Simulation summary

HSE06 predicts that GdV<sub>2</sub>O<sub>4</sub> (gadolinium vanadium oxide) [Pnma] has an incompressibility of 186.2 GPa, a modulus of rigidity from HSE06 of 99 GPa and a HSE06 Young's modulus of 252 GPa.

r2SCAN predicts that Ni<sub>2</sub>Mo<sub>3</sub>O<sub>8</sub> (nickel molybdenum oxide) [P6<sub>3</sub>mc] has an incompressibility of 191 GPa, a rigidity modulus of 55 GPa and an elastic modulus (E) of 149 GPa.

r2SCAN predicts that Hf7TiO16 [P1] has an incompressibility of 159 GPa, a rigidity modulus of 102 GPa and an elastic modulus (E) of 252 GPa.

r2SCAN gives Cd<sub>2</sub>Sn<sub>2</sub>As<sub>3</sub>P [C2] an incompressibility of 58 GPa, a rigidity modulus of 27 GPa and an elastic modulus (E) of 70.4 GPa.

r2SCAN gives murdochite-type Ni<sub>6</sub>MnO<sub>8</sub> an incompressibility of 187 GPa, a rigidity modulus of 91 GPa and an elastic modulus (E) of 235 GPa.

r2SCAN gives CaFeSi<sub>2</sub>O<sub>6</sub> [C2/c] an incompressibility of 118 GPa, a rigidity modulus of 57 GPa and an elastic modulus (E) of 147 GPa. Experiment gives CaFeSi2O6 (C2/c) a bulk modulus of 118 GPa (single crystal, single-crystal X-ray P-V data to 9.97 GPa) and a shear modulus of 61 GPa (hedenbergite, single crystal, 298 K, isotropic aggregate value).

r2SCAN predicts that Li<sub>2</sub>MnV<sub>3</sub>O<sub>8</sub> (lithium manganese vanadium oxide) [R3] has an incompressibility of 106 GPa, a rigidity modulus of 50 GPa and an elastic modulus (E) of 130 GPa.

r2SCAN gives Ag<sub>2</sub>CdGeSe<sub>4</sub> [Pc] an incompressibility of 50 GPa, a rigidity modulus of 14 GPa and an elastic modulus (E) of 37.6 GPa.

r2SCAN predicts that ferric antimonate (FeSbO<sub>4</sub>) [I4<sub>1</sub>md] has an incompressibility of 204 GPa, a rigidity modulus of 101 GPa and an elastic modulus (E) of 261 GPa.

r2SCAN predicts that chalcopyrite copper thiogallate [I-42d] has an incompressibility of 86 GPa, a rigidity modulus of 39 GPa and an elastic modulus (E) of 102.6 GPa. Measurements on CuGaS2 (I-42d) find a bulk modulus of 94 GPa (chalcopyrite).